Calculated properties

compound  symmetry  case  theory  result  lab value
MgLu2O4  Fd-3m  -  HSE06  calculated least direct gap 5.44 eV; calculated band gap with spin-orbit coupling 5.40 eV  -
Cu2CaO4  P4/mnc  -  HSE06  calculated least direct gap 3.28 eV  -
SrSi2S5  R-3c  -  HSE06  calculated least direct gap 3.79 eV; calculated band gap with spin-orbit coupling 3.79 eV  -
SnH6C2P2O6  R-3  -  HSE06  calculated least direct gap 6.67 eV  -
Y2TeO6  P2_12_12_1  -  HSE06  calculated least direct gap 5.30 eV; calculated band gap with spin-orbit coupling 5.26 eV  -
ZnAu2SnS4  I-4  -  HSE06  calculated least direct gap 0.48 eV; calculated band gap with spin-orbit coupling 0.38 eV  -
ordered Ga0.5Al0.5Sb  I-42d  -  HSE06  calculated least direct gap 1.57 eV; calculated band gap with spin-orbit coupling 1.19 eV  -
Bi2CaSe4  R-3m  -  HSE06  calculated least direct gap 1.31 eV  -
Ga4ZnCaO8  F-43m  -  HSE06  calculated least direct gap 4.35 eV  -
Li2HgCl4  Cmmm  -  r2SCAN+rVV10  calculated least direct gap 2.86 eV  -
MgCu5Ba6Li5Ge4Si2S24  P2  -  HSE06  calculated least direct gap 2.11 eV  -
Be5Cd2Hg3Te10  I-42d  -  r2SCAN+rVV10  calculated least direct gap 1.51 eV  -
La2ThHfO7  Cmcm  -  HSE06  calculated least direct gap 5.17 eV  -
LaInN2  Pbca  -  HSE06  calculated least direct gap 2.24 eV; calculated band gap with spin-orbit coupling 2.24 eV; density 7.11 g/cm³; energy above competing phases 158 meV/atom  -
IrPS  P2_13  -  HSE06  calculated least direct gap 3.21 eV; calculated band gap with spin-orbit coupling 2.62 eV; density 9.46 g/cm³; energy above competing phases 13 meV/atom  IrPS (pyrite type): density = 9.4 g/cm³ (298 K, X-ray density)
AlLa3O6  Cmc2_1  -  HSE06  calculated least direct gap 5.85 eV  -
LaAc3O9  P-1  ISPIN = 1  HSE06  calculated least direct gap 5.09 eV; density 7.81 g/cm³  -
AuGaTe2  I-42d  -  HSE06  calculated least direct gap 0.24 eV  -
NbAlTe2I5  C2/m  -  HSE06  calculated least direct gap 1.42 eV; calculated band gap with spin-orbit coupling 1.30 eV  -
ScHgO2  P2/m  -  HSE06  calculated least direct gap 3.21 eV; calculated band gap with spin-orbit coupling 2.84 eV; density 6.47 g/cm³; energy above competing phases 83 meV/atom  -
CuNiVO4  P-1  -  r2SCAN+U  calculated least direct gap 1.45 eV  -
Cu2ZnGeTeS3  Cm  -  HSE06  calculated least direct gap 1.17 eV; calculated band gap with spin-orbit coupling 1.15 eV  -
TaCuN2  I-42d  -  HSE06+D3  calculated least direct gap 2.10 eV; calculated band gap with spin-orbit coupling 1.14 eV; density 9.18 g/cm³; energy above competing phases 269 meV/atom  TaCuN2 (delafossite, R-3m): band gap = 1.5 eV (powder, diffuse reflectance)
Sr3BeO4  Pnma  -  HSE06  calculated least direct gap 5.00 eV; calculated band gap with spin-orbit coupling 4.99 eV  -